Simulation summary

gamma-V2LiO5 was studied in TPSS, where its largest spin moment on one atom equals 0.863 μB.

Within PBE+U, monoclinic V3CuLiO7 [P21/m] is found to have a largest spin moment on one atom of 1.510 μB.

Within r²SCAN, triclinic CoLi6B4O10 [P-1] is found to have a largest spin moment on one atom of 2.700 μB.

As measured, unstrained FeAs (orthorhombic MnP-type, Pnma) has an ordered moment of 0.5 μB (powder, for Fe, 12 K, neutron diffraction). Within r²SCAN, MnP-type FeAs [Pnma] (+2.4% biaxial strain in the (010) plane) is found to have a largest spin moment on one atom of 2.002 μB.

Within HSE03, trigonal Co3CdO4 [P3m1] (remark: not the ground state) is found to have a largest spin moment on one atom of 2.517 μB.

MnCdTe2 [R3m] (spins alternating (10-11) planes) was studied in PBEsol0, where its largest spin moment on one atom equals 4.420 μB.

Within DFT-LDA, an isolated sheet of SnVSe4 (+2% uniaxial strain along a shortest lattice vector, other dimensions held) (remark: doubtful) is found to have a largest spin moment on one atom of 0.001 μB.

Within r²SCAN, cubic AgAu3Mn4O12 [Im-3] is found to have a largest spin moment on one atom of 3.560 μB.

In the lab, Mn3MgLi2O8 (cation-ordered cubic spinel, P4332) shows an ordered moment of 3 μB (powder, for Mn, 1.8 K, SQUID magnetisation isotherm up to 7 T). rhombohedral Mn3MgLi2O8 [R-3m] was studied in HSE, where its largest spin moment on one atom equals 2.692 μB.

monoclinic NbNi4Li3O8 [C2/m] was studied in r²SCAN, where its largest spin moment on one atom equals 1.650 μB.

orthorhombic MnGaSr2O5F [Pmmm] (+4.5% shear strain between [100] and [001]) was studied in GGA-PBE (remark: not the ground state), where its largest spin moment on one atom equals 2.579 μB.

orthorhombic Cr2OSeBr2 [Pmm2] was studied in GGA-PBEsol, where its largest spin moment on one atom equals 3.474 μB.

orthorhombic NiAgLa4O8 [Cmmm] was studied in r²SCAN, where its largest spin moment on one atom equals 1.340 μB.

Within PBE+U, FeP2F12 [I-42d] is found to have a largest spin moment on one atom of 3.810 μB.

Within DFT-LDA, Mn2Au3Ni3 [P-4m2] (on the lattice of Mn2Pd3Ni3) is found to have a largest spin moment on one atom of 3.556 μB.

Within GGA-PBEsol, a sheet of NiOCl (remark: doubtful) is found to have a largest spin moment on one atom of 0.233 μB.

rhombohedral BiTiLa2O6 [R3] (at 2 GPa) was studied in GGA-PBE (remark: doubtful: the run may have ended in a false, metastable or unconverged electronic or spin state), where its largest spin moment on one atom equals 0.000 μB.

Ag4FeNi3O8 [C2/m] was studied in r²SCAN, where its largest spin moment on one atom equals 3.920 μB.

Within DFT-LDA, trigonal TiCl2 [P-3m1] (remark: doubtful) is found to have a largest spin moment on one atom of 0.000 μB.

La3Mn8B6 [Fmmm] was studied in GGA-PBE, where its largest spin moment on one atom equals 2.070 μB.

Within PBE+U, cubic Mn3TlV4O12 [Im-3] is found to have a largest spin moment on one atom of 4.450 μB.

Within GGA-PBE, V2Rh3Ge [P63/mmc] is found to have a largest spin moment on one atom of 0.000 μB.

tetragonal CuPb2TeO6 [I4/m] (+2% biaxial strain in the (001) plane, other dimensions held) was studied in HSE, where its largest spin moment on one atom equals 0.774 μB.

When La2TiNiO6 (P21/c) is measured, the ordered moment is 2.05 μB (for Ni, 1.5 K, neutron powder diffraction). Within GGA-PBEsol, La2TiNiO6 [P4/mmm] (remark: doubtful) is found to have a largest spin moment on one atom of 0.482 μB.

When MnS2 (pyrite, Pa-3) is measured, the ordered moment is 5 μB (for Mn). cubic MnS2 [Pa-3] (spins alternating (001) planes) was studied in HSE, where its largest spin moment on one atom equals 1.169 μB.

Experiment gives FePO4 (Pnma) an ordered moment of 4.15 μB (for Fe, at 2 K, by neutron diffraction, on a powder). Within GGA-PBE, FePO4-II (+1% biaxial strain in the (001) plane) is found to have a largest spin moment on one atom of 3.990 μB, an energy relative to the unstrained cell of 1.408 meV/atom and a mean in-plane stress, positive in tension of 2.290 GPa.

When CrN (orthorhombic antiferromagnetic, Pnma) is measured, the ordered moment is 2.36 μB (for Cr, neutron diffraction). tetragonal CrN [I4/mmm] was studied in HSE03, where its largest spin moment on one atom equals 2.692 μB.

cubic perovskite VSrO3 (spins alternating (111) planes) was studied in HSE (remark: doubtful), where its largest spin moment on one atom equals 0.538 μB.

Sr2LaCr2O7 [I4mm] was studied in r²SCAN, where its largest spin moment on one atom equals 2.520 μB.

Within GGA-PBE, hexagonal CrSc4B3 [P63/mmc] is found to have a largest spin moment on one atom of 3.730 μB.

Within r²SCAN, monoclinic MnBeKF6 [P21/m] is found to have a largest spin moment on one atom of 3.760 μB.

Within GGA-PBEsol, orthorhombic CoMgO2 [Pmc21] (remark: not the ground state) is found to have a largest spin moment on one atom of 2.480 μB.